Simulation summary

| Crystal | Symmetry | System | Functional | Remark | Result | measured |
|---|---|---|---|---|---|---|
| hexagonal BiSF(11-20) surface | P63mc | film 4.0 angstroms in thickness | r²SCAN | - | computed band gap 2.76 eV | - |
| GdAlO3 perovskite | Pnma | Ge substituting for Al, 1 in 8 | GGA-PBEsol | - | substitution energy 5.37 eV | - |
| CdCl2 | R-3m | sheet, 2 layers | rev-vdW-DF2 | - | computed minimum direct band gap 3.613 eV | bulk CdCl2 (R-3m): band gap = 6.4 eV (single crystal, near-normal-incidence reflectance) |
| montroydite (HgO) | Pnma | Au substituting for Hg, 1 in 16 | r2SCAN+D3(BJ)-ATM | - | net spin magnetization integrated over the cell 1 μB; maximum local spin moment 0.368 μB | - |
| TaWC2 | P-6m2 | (11-20) surface, 4.4 Å film | GGA-PBEsol | - | γ_surf 3.55 J m⁻² | - |
| monoclinic HfSnPtSe6 | Cm | 2D form, N = 2 layers | HSE06+D3 | - | computed band gap 1.56 eV | - |
| laitakarite (Bi4Se3) | R-3m | C substituting for Se (3-fold site), 1 in 12 | r2SCAN+D3(BJ) | - | cell parameter a 4.194 Å; lattice constant c 41.11 Å; average distance from the impurity site to the 3 nearest atoms 2.285 Å; ΔV/V (per-atom volumes) -2.546 % | - |
| WTiIr2O8 | Cmm2 | neutral O vacancy (site 2 of 4), 24-atom cell | GGA-PBEsol | - | DOS within ~0.4 eV of EF 0.172 states/eV per atom | - |
| rhombohedral Mg2Pb2SnS5(11-20) surface | R3m | film 5.9 angstroms in thickness | HSE | - | computed minimum direct band gap 1.385 eV | - |
| trigonal RuIr2Co2(10-10) surface | P-3m1 | film 9.2 angstroms in thickness | GGA-PBEsol | - | γ_surf 3.20 J m⁻² | - |
| tetragonal BeCd3Te4 | I-42m | - | r²SCAN | - | shear modulus (VRH average) 18.42 GPa; Hill Young's modulus EH 48.59 GPa; second-order elastic constant C11 61.04 GPa; second-order elastic constant C12 36.79 GPa; second-order elastic constant C13 36.83 GPa; second-order elastic constant C33 59.85 GPa | - |
| tetragonal HfZrGa2(110) surface | I41md | film 5.4 angstroms in thickness | DFT-LDA | - | DOS within ~0.2 eV of EF 0.799 states/eV per atom | - |
| Rb2PoCl6 | I4/m | (101) surface, 17.9 Å film | BEEF-vdW | - | EA 3.51 eV | - |
| orthorhombic Na3AlAs2 | Ibam | neutral Al vacancy defect, 48-atom supercell | r2SCAN+D3(BJ)-ATM | doubtful | computed largest spacing between adjacent energy levels near the Fermi level 0.901 eV | - |
| tetragonal YZn2Ga2(100) surface | I4/mmm | film 6.1 angstroms in thickness | r²SCAN | - | work function Φ 4.32 eV | - |
| orthorhombic RbNa2H3(010) surface | Immm | film 9.5 angstroms in thickness | SOGGA | - | EA 0.86 eV | - |